Calculations on a 2D sheet of SnGeO2 (uniaxial strain of +1.2% parallel to the shortest primitive vector) with PBEsol yield an electron affinity of 2.59 eV.

Calculations on ilmenite NiTiO3 (R-3) (+2.4% biaxial strain in the (0001) plane, other dimensions held) with PBE yield a net spin moment of 0.40 μB/atom. Experiment gives unstrained NiTiO3 (R-3) a saturation moment per atom of 0.446 μB (in a saturating field, 1.5 K, pulsed-field magnetisation).

Calculations on orthorhombic magnesium metasilicate (MgSiO3) (Ibam) with SevenNet-l3i5+D3(BJ) (machine-learned potential) yield a formation energy of -2.80 eV per atom. In experiments on MgSiO3 (enstatite, Pbca), the formation enthalpy is -3.2084 eV/atom (298 K).

Calculations on rhombohedral Cd2SeTe (R3m) with PBE+D3(BJ) yield a cell volume per atom of 31.8 Å³/atom.

With GFN1-xTB (tight binding), we obtain for wurtzite indium(III) arsenide (shear strain of +1.5% between the [1-100] and [11-20] directions) (remark: without LO-TO splitting) a highest phonon wavenumber at q = 0 (without LO–TO splitting) of 232 cm⁻¹. As measured, InAs (P63mc) has a highest zone-centre phonon of 217.2 cm⁻¹ (nanostructure, 78 K, Raman scattering).

Calculations on PbFCl-type PbFBr (using the PbFCl cell parameters) with PBE yield a directionally averaged hole effective mass (harmonic mean) of 0.998 m_e.

Calculations on cubic aluminium nitride (AlN) (Fm-3m) (biaxially strained by +2% in the (111) plane) with PBEsol yield a cell parameter a of 4.095 Å, a crystallographic density D_x of 3.967 g/cm^3, an average nearest-neighbor distance ⟨d_NN⟩ of 2.047 Å, a shortest bond length from Al to its first coordination sphere of 2.047 Å, a longest center-to-vertex distance in the Al coordination polyhedron of 2.047 Å and a lattice strain Δd/d_0 of the (111) planes of -0.318 %. Experimentally, unstrained AlN (2H, P63mc) has a density of 3.26 g/cm³. Experimentally, unstrained AlN (Fm-3m) has a = 4.045 Å (powder).

With LDA, we obtain for orthorhombic HfTi3Si4 (Pmc2_1) a cell volume per atom of 14.8 Å³/atom.

With PBE, we obtain for a 2D sheet of GeSnSSe3 (remark: doubtful) an ionization potential (IP) of 5.84 eV.

With PBEsol, we obtain for hexagonal silver(I) sulfide (Ag2S) (P6_3/mmc) (remark: doubtful) an electronic density of states near the Fermi level (within about 0.2 eV) of 0.121 states/eV per atom.

With optB88-vdW, we obtain for orthorhombic ZrSi2O6 (C222) (+2% [100] uniaxial strain, lateral dimensions fixed) a theoretical smallest direct gap of 5.127 eV.

Calculations on trigonal Ta2Nb3MoC6 (P3m1) with PET-OMat-S (machine-learned potential) yield a cell volume per atom of 11.2 Å³/atom.

With PET-OMAD-S (machine-learned potential), we obtain for Sn3C2Ge (P3m1) a lowest optical phonon frequency at Γ (imaginary shown as negative) of 20.21 cm⁻¹.

Calculations on monoclinic Cd3HgZn2S6 (Cm) with HSE06@PBE yield a theoretical energy band gap of 1.88 eV.

With PBEsol, we obtain for Fe2CoPd5 (P4/mmm) (remark: doubtful: the average over energy may be far from the value at the Fermi level itself, and can even change the other way) an electronic density of states near the Fermi level (within about 0.2 eV) of 0.698 states/eV per atom and a spin polarization around the Fermi energy of -54.75 %.

Calculations on a 2D sheet of ZrPtS4 (uniaxial strain of +2% in the sheet plane, transverse to the shortest primitive vector) with GFN1-xTB (tight binding) yield a lowest optical phonon frequency at Γ (imaginary shown as negative) of 30.67 cm⁻¹.

Calculations on fcc copper with PBE yield a cell volume per atom of 12.2 Å³/atom. Experimentally, it has a volume of 11.49 Å³/atom (180 K, diffraction).

With PBE, we obtain for trigonal Pb4Nb2O9 (P-3m1) (external pressure of 8 GPa) an electron effective mass of 0.64 m_e.

With r2SCAN, we obtain for wurtzite GaAs (P63mc) (+4.5% shear strain between [11-20] and [1-100]) a strain-induced change in total energy of 6.432 meV atom⁻¹ and a τ_shear of 2.196 GPa.

Calculations on Sc3Ga5BAl3N12 (P31m) (-3% biaxial strain in the (10-10) plane) with PET-MAD-S 1.6 (machine-learned potential) yield a strain-induced change in total energy of 21.84 meV atom⁻¹ and an average in-plane stress (tensile positive) of -10.16 GPa.

With PBE, we obtain for Ba2PbSnO6 (Fm-3m) a crystallographic density D_x of 7.416 g/cm^3, an average nearest-neighbor distance ⟨d_NN⟩ of 2.283 Å, a cell parameter a of 8.545 Å and a mean Pb-site bond distance (CN = 6) of 2.186 Å.

Calculations on tetragonal ScAu2 (I4/mmm) with LDA yield an electronic density of states near the Fermi level (within about 0.2 eV) of 0.353 states/eV per atom and a mean magnitude of the group velocity on the Fermi surface of 5.807 10⁵ m/s.

With PBE+D3, we obtain for cubic Ga4SbAs3 (P-43m) (remark: doubtful: the k-mesh, or the interpolation on it, may be too coarse) a shear modulus (VRH average) of 28.32 GPa, an E_Hill of 72.82 GPa, a C11 of 78.60 GPa, a C12 of 45.65 GPa, a C44 of 40.70 GPa and a ν_H of 0.286.

Calculations on SrZrFe4 (F-43m) (at 12 GPa) with r2SCAN yield a theoretical energy band gap of 0.00 eV.

Calculations on rutile stannic oxide (P4_2/mnm) (biaxially strained by +2% in the (110) plane) with SevenNet-0 (machine-learned potential) yield a strain-induced change in total energy of 13.09 meV atom⁻¹ and an average in-plane stress (tensile positive) of 7.993 GPa.

Calculations on monoclinic HfVO4 (P2_1) with PBE (remark: doubtful) yield a maximum spin magnetic moment on a single atom of 1.003 μB.

With PBEsol, we obtain for tetragonal nickel gallium oxide (NiGa2O4) (I4/mmm) (remark: doubtful) a cell volume per atom of 10.2 Å³/atom.

Calculations on MnFe3 (P-6m2) with SevenNet-l3i5 (machine-learned potential) yield a formation energy of -0.05 eV per atom.

With PBEsol, we obtain for monoclinic Ru2GeSi (P2_1) (uniaxial [100] strain of +4.5%) a cell volume per atom of 13.7 Å³/atom.

With PET-OMat-S (machine-learned potential), we obtain for monoclinic Sn6C5 (C2/m) (shear strain of +6.75% between the [010] and [001] directions) a strain-induced change in total energy of 14.37 meV atom⁻¹ and a τ_shear of 4.356 GPa.

With LDA, we obtain for Mo4As3P (C2) (-0.5% biaxial strain in the (100) plane) a longest center-to-vertex distance in the Mo coordination polyhedron of 2.544 Å and a lattice strain Δd/d_0 of the (100) planes of 0.290 %.

With PBEsol, we obtain for MgZnSc4Se8 (F-43m) (-3% biaxial strain in the (001) plane) a crystallographic density D_x of 4.606 g/cm^3, an average nearest-neighbor distance ⟨d_NN⟩ of 2.527 Å, a shortest bond length from Zn to its first coordination sphere of 2.448 Å, a longest center-to-vertex distance in the Zn coordination polyhedron of 2.448 Å and a lattice strain Δd/d_0 of the (001) planes of 3.659 %.